* Hf2AsTe (#160): DFT-r2SCAN volume 22.1 Å³ per atom
* Mn2OsVO6 (#1): r2SCAN+U energy of formation -1.90 eV per atom
* PaPtGa (#62): DFT-r2SCAN calculated band gap 0.00 eV
* MoTe2 (R-3m): DFT-HSE06 calculated least direct gap 1.43 eV [experimental value: MoTe2 (P63/mmc): smallest direct gap 1.06 eV (roughly, as the A exciton's energy, at an unstated temperature, by spectroscopic ellipsometry, on exfoliated multilayer flakes)]
* LiErS2 (#166): DFT-r2SCAN (remark: 4f moments left out) net moment 0.00 μB per atom
* Ta6Ga2CN (#225): DFT-r2SCAN density 13.63 g/cm³, energy above competing phases 439 meV/atom, cohesive energy 6.81 eV/atom, states at Fermi level 0.90 per eV per atom
* chalcopyrite AgAlSe2 (#122): DFT-HSE06 calculated band gap 2.30 eV [experimental value: band gap 2.5 eV]
* LiIrAl2 (#225): DFT-r2SCAN calculated band gap 0.00 eV